Crystal; Symmetry; System; Functional; Remark; Result; experiment
ThMo2Si2C; P4/mmm; -; r2SCAN; -; enthalpy of formation -0.55 eV per atom; -
Zr₆O; P-31m, trigonal; -; PBEsol; -; K0 119 GPa; -
V₆MnGa; P4/mmm, tetragonal; -; r2SCAN; 44% if the elements aren't told apart; proportion of the equilibrium particle surface occupied by the dominant facet type 31 %; -
Zr₂Ni₆Cu(20-1) surface; C2/m, monoclinic; treated as non-magnetic; r2SCAN; -; electron work function 4.18 eV; -
Lu₂MoTc₃; P6₃/mmc, hexagonal; -; r2SCAN; -; calculated band-gap energy 0.00 eV; -
NaInTe2; I4/mcm; (110) surface; r2SCAN+rVV10; -; γ_surf 0.26 J m-2; -
CsInP2S7; C2; -; HSE06; -; net spin moment 0.00 Bohr magnetons per atom; -
Zr₂Au; I4/mmm, tetragonal; -; RPA on RPBE's orbitals, for r2SCAN's lowest face; -; RPA surface energy 1.81 J m-2; -
Eu₅Al₉; R-3m, rhombohedral; -; r2SCAN; the magnetic order is undecided; net spin moment 0.00 Bohr magnetons per atom; -
Mg₂P₂Se₆; R-3, rhombohedral; -; vdW-DF-cx; -; volume per atom 23.6 Å³/atom; volume = 23.91 Å³/atom (diffraction)
Ba2CaUO6; P21/c; (011) surface; r2SCAN; -; γ_surf 1.02 J m-2; -
alpha-BaAl₂Ge₂; -; -; r2SCAN; -; "mass per unit volume 4.64 g/cc; energy relative to competing phases -116 meV per atom; cohesion energy 3.89 eV per atom; total density of states (TDOS) at EF 0.05 per eV per atom"; -
full-Heusler Co₂TiGe(211) surface; -; -; r2SCAN; -; electron work function 3.90 eV; -
Ca7Sb3O2; I4/mmm; (001) surface; RPBE; -; DFT-RPBE adsorption energy E_ads of C 3.26 eV; -
YCoSi; P4/nmm, tetragonal; -; r2SCAN; -; enthalpy of formation -0.71 eV per atom; -
β-tin germanium; I4₁/amd, tetragonal; treated as non-magnetic; r2SCAN; -; "mass per unit volume 6.46 g/cc; cohesion energy 3.51 eV per atom; total density of states (TDOS) at EF 0.356 per eV per atom"; "Ge (Fd-3m): density = 5.4 g/cm³ (single crystal, 298 K); Ge (diamond structure, Fd-3m): cohesive energy = 372 kJ/mol, or 3.86 eV per atom"
Fe₄Pt; I4/m, tetragonal; -; r2SCAN; -; "G-modulus 85 GPa; Young modulus 224 GPa"; -
Cu₁₆CoGa₁₅Se₂₄S₈; P1, triclinic; -; r2SCAN; -; "mass per unit volume 5.31 g/cc; energy relative to competing phases 6 meV per atom; cohesion energy 3.62 eV per atom; total density of states (TDOS) at EF 0.17 per eV per atom"; -
Tm2Te5; Cmcm; -; r2SCAN+rVV10; -; enthalpy of formation -1.14 eV per atom; -
In₃₁AsTe₃₂S₁₆; Cm, monoclinic; -; HSEsol; -; net spin moment 0.00 Bohr magnetons per atom; -
Gd₄Ni₂Si₂Bi; Pnma, orthorhombic; -; r2SCAN; -; "maximum local magnetic moment 7.20 Bohr magnetons; spontaneous magnetization 1.71 T; magnitude of the spin polarization at the Fermi level 86 %; energy of the lowest non-ferromagnetic order relative to the ferromagnetic state 7 meV per magnetic atom"; -
HfCuGa; P63/mmc; -; PBEsol; -; net spin moment 0.00 Bohr magnetons per atom; -
DyCu₄Hg(110) surface; F-43m, cubic; -; r2SCAN; -; γ_surf 1.57 J m-2; -
wurtzite beryllia; -; -; an optimally tuned hybrid; -; calculated band-gap energy 11.44 eV; band gap = 10.4 eV